V2CrIr9 (No. 123) by r²SCAN => cell volume per atom 13.8 A^3/atom
LaY2Cu3 (No. 123) by r²SCAN => cell volume per atom 21.8 A^3/atom
AcTiAsO2 (No. 63) by r²SCAN => cell volume per atom 16.9 A^3/atom
ordered Bi2TeO8ICl (No. 9) by r²SCAN => cell volume per atom 16.6 A^3/atom [measured: volume 16.33 Å³/atom (293 K, diffraction)]
AgTa3S6 (No. 193) by r²SCAN => cell volume per atom 19.8 A^3/atom
LuICl2 (No. 12) by r2SCAN+rVV10 => cell volume per atom 32.6 A^3/atom
MnPd4Ag (No. 47) by r²SCAN => cell volume per atom 15.3 A^3/atom
K4MnRu4(CO3)8·8H2O (No. 2) by r2SCAN+U+rVV10 => cell volume per atom 10.8 A^3/atom
KUO2(NO3)3 (C2/c) by r²SCAN => cell volume per atom 14.5 A^3/atom
Cs2Sn2O3 (No. 62) by r2SCAN+rVV10 => cell volume per atom 26.2 A^3/atom [measured: volume 26.63 Å³/atom (diffraction)]
Rh2Cu2Zn3 (No. 166) by r²SCAN => cell volume per atom 12.9 A^3/atom
Nb6Mo5Ge (No. 71) by r²SCAN => cell volume per atom 16.7 A^3/atom